{"compound": "IrPdNiSi6", "space_group": "Imm2", "method": "PET-OMat-S (machine-learned potential)", "remark": "without LO-TO splitting", "highest Γ-point phonon frequency [1/cm]": 383}
{"compound": "LaYGeI2", "system": "sheet", "method": "GGA-PBEsol", "remark": "doubtful: the gap is so narrow that the bands may be inverted", "hole effective mass (harmonic mean over directions) [mₑ]": 0.457}
{"compound": "ZrTiN2O", "space_group": "Cc", "system": "(001)-plane biaxial strain: -3%", "method": "r2SCAN meta-GGA", "conduction-band effective mass [mₑ]": 1.13}
{"compound": "SnSSe", "system": "2D form, biaxially strained in plane by -1.2%", "method": "HSE06 hybrid DFT", "calculated minimum direct band gap [eV]": 2.216}
{"compound": "B3N2Sb", "space_group": "P-6m2", "method": "DFT-LDA", "calculated energy gap [eV]": 0.00}
{"compound": "Na2TaNbO6", "space_group": "R-3", "method": "HSE06@PBE", "calculated energy gap [eV]": 4.10}
{"compound": "germanium carbide", "space_group": "P-6m2", "method": "PET-OMat-S (machine-learned potential)", "mean atomic volume [Å^3/atom]": 11.4}
{"compound": "cubic perovskite lanthanum gallate", "system": "under 6 GPa pressure", "observed": "LaGaO3 (Pnma) at ambient pressure: volume 11.74 Å³/atom (diffraction)", "method": "MACE-MPA-0 (machine-learned potential)", "mean atomic volume [Å^3/atom]": 11.6}
{"compound": "delta-molybdenum mononitride", "space_group": "P63mc", "system": "(0001)-plane biaxial strain: +1%", "method": "GGA-PBEsol", "density of states N(E) averaged over approximately E_F ± 0.4 eV [states/eV per atom]": 0.392, "strain-induced change in total energy [meV per atom]": 3.451, "average in-plane stress (tensile positive) [GPa]": 6.179}
{"compound": "PdFe", "space_group": "P-6m2", "method": "GGA-PBEsol", "mean atomic volume [Å^3/atom]": 13.2}
{"compound": "MgSnO2", "space_group": "P4mm", "method": "HSE06@PBE", "calculated energy gap [eV]": 2.25}
{"compound": "RuNiSi2", "space_group": "Pmc21", "method": "PET-OMat-S (machine-learned potential)", "lowest Γ-point phonon frequency excluding acoustic modes (imaginary reported as negative) [1/cm]": 137.2}